First-principles data

| crystal | space group | case | theory | remark | result | measured |
|---|---|---|---|---|---|---|
| Cs6O2ICl | P-6m2 | - | SevenNet-l3i5 (machine-learned potential) | - | energy of formation -1.33 eV/atom | - |
| L12 Rh<sub>3</sub>Ta | - | - | LAK | - | energy of formation -0.60 eV/atom | - |
| HfO<sub>6</sub>Sr<sub>2</sub>Ti | I4/m | - | LDA | doubtful | mean electron mass 0.75 m_e | - |
| CoIrRuTa | Pmmm | -1.6% uniaxial strain along [100] | r²SCAN | - | lattice constant a 3.708 Å; lattice constant b 3.828 Å; lattice constant c 3.877 Å; density 16.09 g/cm³; mean distance to the nearest neighbour 2.665 Å; shortest distance from Ru to its first shell of neighbours 2.665 Å | - |
| Fe3Co2Pd | P4/mmm | - | PET-OMat-S (machine-learned potential) | - | volume 12.3 Å³/atom | - |
| Fe2BiAsO6 | R3 | spins alternating (10-11) planes | GGA-PBEsol | - | density 6.697 g/cm³; mean distance to the nearest neighbour 1.923 Å | - |
| Ba2BiTaO6 | C2/m | - | GGA-PBE | - | shortest distance from Bi to another atom 2.366 Å | - |
| BN | - | sheet, +1.2% uniaxial strain along a shortest lattice vector | GGA-PBE | - | ionization energy 5.84 eV | - |
| O<sub>2</sub>Ti | P3<sub>1</sub>21 | -0.75% uniaxial strain along [0001] | MACE-MPA-0 (machine-learned potential) | - | volume 19.7 Å³/atom | unstrained O2Ti (P42/mnm): volume = 10.41 Å³/atom (diffraction) |
| EuHfO<sub>6</sub>PbTi | F-43m | - | LAK | - | net moment 0.70 μB/atom | - |
| Cl<sub>2</sub>CuLi | R-3m | at 12 GPa | LDA | - | mean electron mass 0.40 m_e | - |
| Mg2AuCu3 | R-3m | - | SevenNet-l3i5 (machine-learned potential) | without LO-TO splitting | top optical phonon 286 cm-1 | - |
| Au<sub>2</sub>BiO<sub>4</sub>Sc | P-3m1 | -1.5% biaxial strain in the (0001) plane | GGA-PBEsol | - | volume 15.3 Å³/atom | - |
| rocksalt CSi | Fm-3m | - | WC | - | energy of formation 0.43 eV/atom | CSi (phase not stated): formation enthalpy = -65.3 kJ/mol (298 K) |
| ordered In<sub>0.5</sub>Ga<sub>0.5</sub>N | Cm | +3% uniaxial strain along [001] | PET-OMat-S (machine-learned potential) | - | volume 14.0 Å³/atom | - |
| ScAuSTe | Pmm2 | - | PET-OMAD-S (machine-learned potential) | - | bulk modulus 48 GPa | - |
| NbSSe | P-3m1 | - | WC | - | density of states within about 0.2 eV of the Fermi level 0.887 states/eV per atom | - |
| ordered Nb<sub>0.5</sub>Ta<sub>0.5</sub>P | P-6m2 | -1% uniaxial strain along [1-100] | GGA-PBE | - | lattice constant a 3.303 Å; lattice constant c 6.695 Å; density 8.763 g/cm³; mean distance to the nearest neighbour 2.538 Å; shortest distance from Ta to its first shell of neighbours 2.539 Å; longest distance from Ta to its first shell of neighbours 2.543 Å | - |
| PdRuZn<sub>2</sub> | Pmm2 | +1% biaxial strain in the (010) plane, other dimensions held | LDA | - | mean distance to the nearest neighbour 2.602 Å; shortest distance from Pd to its first shell of neighbours 2.618 Å; longest distance from Pd to its first shell of neighbours 2.803 Å | - |
| CoCu3 | Pm-3m | - | PET-OMat-S (machine-learned potential) | - | energy of formation 0.18 eV/atom | - |
| CoRuSi<sub>4</sub> | R-3m | at 20 GPa | PET-OMat-S (machine-learned potential) | - | volume 12.7 Å³/atom | - |
| NiSi | P6<sub>3</sub>/mmc | started as wurtzite | r²SCAN | - | calculated band gap 0.00 eV | NiSi (Pnma): band gap = 0 eV (a metal, no gap) |
| GeTi | F-43m | - | PET-OMAD-S (machine-learned potential) | without LO-TO splitting | top optical phonon 258 cm-1 | - |
| CoNi<sub>2</sub>Si<sub>6</sub> | Immm | +2% uniaxial strain along [100] | GGA-PBEsol | - | volume 12.8 Å³/atom | - |
| InN<sub>2</sub>Y | C2/m | - | HSE06@PBE | - | calculated smallest direct gap 1.451 eV | - |
| Cd5PbSe6 | P-3m1 | - | GGA-PBEsol | - | lattice constant a 4.024 Å; lattice constant c 19.75 Å; density 7.452 g/cm³; mean distance to the nearest neighbour 2.825 Å | - |
| B2 ScAl | Pm-3m | +1.5% biaxial strain in the (111) plane | PET-OMAD-S (machine-learned potential) | - | volume 19.2 Å³/atom | - |
| Mn4In3Al2O14 | P321 | - | PBE+U | - | energy of formation -2.09 eV/atom | - |
| Co<sub>4</sub>NiSi<sub>10</sub> | R-3m | - | PET-OMat-S (machine-learned potential) | - | bulk modulus 168 GPa | - |
| ordered Sn<sub>0.5</sub>Ge<sub>0.5</sub>Se | P4/mmm | - | rSCAN | - | volume 24.8 Å³/atom | - |
| Co<sub>3</sub>Ni<sub>2</sub>Pd<sub>5</sub> | P3m1 | - | EAM (force field) | - | volume 13.2 Å³/atom | - |
| IKMgNiO<sub>6</sub> | P312 | - | PBEsol+U | - | net moment 0.20 μB/atom | - |